Ru7B3 (P63mc): calculated and measured properties

Superconducting temperature: calculated: r2SCAN, by McMillan's formula 12 K; isotropic Eliashberg theory in r2SCAN 11.9 K; isotropic Eliashberg theory in PBEsol 13.8 K; anisotropic Eliashberg theory in r2SCAN 11.9 K; anisotropic Eliashberg theory in PBEsol 14.1 K; r²SCAN 12 K; r2SCAN, by Allen and Dynes formula 13 K | lab: 2.6 K (from the bulk magnetisation, on a single crystal); 2.58 K; 3.3 K (by resistivity and AC susceptibility, on a polycrystal)
Electron-phonon coupling: calculated: linear response in PBEsol 1.03; linear response in r2SCAN 0.95; r²SCAN 0.95 | lab: 0.48 (hexagonal Ru7B3, ceramic, by McMillan's formula, specific heat and Tc)
Band gap: calculated: WC 0.00 eV; PBE 0.00 eV; PBEsol 0.00 eV; TPSS 0.00 eV; r²SCAN 0.00 eV; LDA 0.00 eV | lab: 0 eV (a metal, no gap)